DFT results

1. double perovskite CaBa$_{2}$TeO$_{6}$(110) slab, thickness t = 5.9 Å: HSE calculated smallest direct gap 3.519 eV
2. Hg$_{4}$BeTe$_{5}$ (Cm): HSE calculated smallest direct gap 0.498 eV
3. BaLaCuS3 (P21/m), (010) surface, 4.1 Å film: HSE calculated smallest direct gap 2.727 eV
4. Al$_{4}$PAs$_{2}$Sb(100) slab (I$\bar{4}$2m), thickness t = 5.7 Å: HSE calculated smallest direct gap 1.015 eV
5. ordered In$_{0.8}$Al$_{0.2}$P(100) slab (I$\bar{4}$m2), thickness t = 4.1 Å: HSE calculated smallest direct gap 2.654 eV; vs lab value: In0.8Al0.2P (P63mc): band gap 1.8 eV (nanostructure, 300 K, broad cathodoluminescence peak assigned to the shell)
6. wurtzite magnesium sulphide(11$\bar{2}$0) slab (P6$_{3}$mc), thickness t = 6.0 Å: r²SCAN+D4 calculated smallest direct gap 3.853 eV
7. Sr$_{2}$OTe(110) slab (Cmcm), thickness t = 4.1 Å: HSE calculated smallest direct gap 2.579 eV
8. ZrSnSSe3 (Pm), sheet, 1 layer: HSE06+D3 calculated smallest direct gap 1.766 eV
9. InSb$_{2}$Se(100) slab (P$\bar{1}$), thickness t = 8.0 Å: HSE calculated smallest direct gap 1.008 eV
10. NbGaF6, (001) film, about 13 Å thick (on the ordered crystal's own axes): r²SCAN calculated smallest direct gap 3.096 eV
11. K2PtSb2 (Cmcm): HSE calculated smallest direct gap 1.169 eV
12. Ruddlesden-Popper Cd$_{2}$Rb$_{3}$Cl$_{7}$: HSE calculated smallest direct gap 4.383 eV